DFT results

| Compound | Space group | System | Theory | Calculated direct gap Eg,dir [eV] | measured |
|---|---|---|---|---|---|
| PbSnS2 | - | sheet, +1.5% biaxial strain in its plane | HSE06@PBE | 2.037 | - |
| In₃Se₂S | - | two-dimensional structure, +1% equibiaxial in-plane strain | HSE06@PBE | 2.186 | - |
| BiSb3Se3Te3 | - | sheet | HSE06@PBE | 1.288 | - |
| Pb2SnS3 | P-3m1 | at 2 GPa | B3LYP | 1.077 | - |
| MgZn₆O₇ | Cm, #8 | - | PBE0@PBE | 3.344 | - |
| InAlO₃ | R32, #155 | (101̄0) biaxial strain, ε = +1% | HSE06@PBE | 4.454 | - |
| cadmium(II) chloride | - | two-dimensional structure, +0.8% equibiaxial in-plane strain | DFT-HSE06 | 5.238 | - |
| Na₃PS₂Se₂ | Fmm2, #42 | - | DFT (LDA) | 1.286 | - |
| H4PF | P63mc | - | DFT (LDA) | 6.255 | - |
| CsAgP₂S₆ | Imm2, #44 | - | DFT-PBE | 0.911 | - |
| lithium chloride | P6₃mc, #186 | - | DFT (LDA) | 5.559 | LiCl (Fm-3m): band gap = 9.4 eV |
| wurtzite indium(III) phosphide | - | - | RPBE+D3 | 0.703 | InP (P63mc): band gap = 1.42 eV (nanostructure, 300 K, photoluminescence) |
| ordered Ge₁.₅Si₁.₅N₄ | Pm, #6 | - | PBE0 | 5.646 | - |
| Y2AlN3 | P-3m1 | - | DFT-PBE | 1.513 | - |
| rhombohedral potassium niobium oxide | - | - | DFT-HSE06 | 4.536 | - |
| Li₂BaTa₂O₇ | I4/mmm, #139 | uniaxial [110] strain of +0.75% | vdW-DF-cx | 2.483 | - |